First-principles data

Compound; Space group; System; Method; Result; observed
C₂H₆Cl₂STe; No. 4; -; HSEsol; calculated smallest direct gap 3.344 eV; -
C4H6As10; P21/c; at 0.5 GPa; HSE06+D3(BJ); calculated smallest direct gap 0.589 eV; -
LiAg₂TaSe₄; No. 82; -1.5% uniaxial deformation along [100]; GLLB-SC; calculated smallest direct gap 2.413 eV; -
trirutile-type MgTa₂O₆; -; +3% [110] uniaxial strain, lateral dimensions fixed; r²SCAN+SOC; calculated smallest direct gap 3.317 eV; unstrained MgTa2O6 (P42/mnm): band gap 4.28 eV (absorption edge in optical transmission)
ordered chalcopyrite ZnSnP₂; -; +1% isotropic strain within the (110) plane; DFT-HSE06; "calculated smallest direct gap 1.566 eV; energy relative to the unstrained cell 2.109 meV/atom; mean in-plane stress, positive in tension 1.531 GPa"; unstrained ZnSnP2 (chalcopyrite, I-42d): band gap 1.45 eV
AgHg₂GaSe₂S₂; No. 1; -; DFT-HSE06; calculated smallest direct gap 0.922 eV; -
Ba₃SrGe₂O₈; No. 38; +4.5% shear deformation between [100] and [010]; PBEsol+D3(BJ); calculated smallest direct gap 2.658 eV; -
Ge₂Sn₂S₅Se₃; No. 156; under 2 GPa pressure; HSE12; calculated smallest direct gap 1.645 eV; -
wolframite InNbO₄; -; -1% isotropic strain within the (001) plane; DD-RSH-CAM; calculated smallest direct gap 6.101 eV; -
Cs₂ScI₅; No. 123; +1.5% [001] uniaxial strain, lateral dimensions fixed; DFT-PBEsol; calculated smallest direct gap 1.875 eV; -
PbCO₃; No. 59; -; DFT-HSE06; calculated smallest direct gap 4.980 eV; PbCO3 (Pnma): band gap 4.4 eV
Fr2NaLiSe2; P-4m2; -1.5% uniaxial strain along [100]; DFT-HSE06; "calculated smallest direct gap 2.744 eV; median energy of the optical transitions 6.474 eV; energy relative to the unstrained cell 0.689 meV/atom; uniaxial stress, positive in tension -0.437 GPa"; -
Mg₃P₂; No. 12; -0.8% isotropic strain within the (001) plane; DFT-HSE06; "calculated smallest direct gap 2.610 eV; energy relative to the unstrained cell 1.080 meV/atom; mean in-plane stress, positive in tension -1.108 GPa"; unstrained Mg3P2 (Ia-3): band gap 1.6 eV (approximate value)
C₄HN₅; No. 14; +1.5% uniaxial deformation along [100]; HSE06+D3(BJ); calculated smallest direct gap 5.204 eV; -
CaWO4; R-3m; on the lattice of CaUO4; M06-SX; calculated smallest direct gap 3.416 eV; -
C14H14N4O4; P-1; at 4 GPa; r²SCAN+D3(BJ); calculated smallest direct gap 1.871 eV; -